NaGaGe2O6 clinopyroxene: calculated and measured properties

Volume
- measured: 11.46 Å³/atom (293 K, diffraction)
- calculated, r2SCAN+rVV10: 11.23 Å³/atom
- calculated, HSE06 hybrid DFT: 11.54 Å³/atom
- calculated, r2SCAN meta-GGA: 11.4 Å³/atom
- calculated, MACE-MPA-0 (machine-learned potential): 12.02 Å³/atom
- calculated, r2SCANh: 11.31 Å³/atom
- calculated, DFT (PBEsol): 11.5 Å³/atom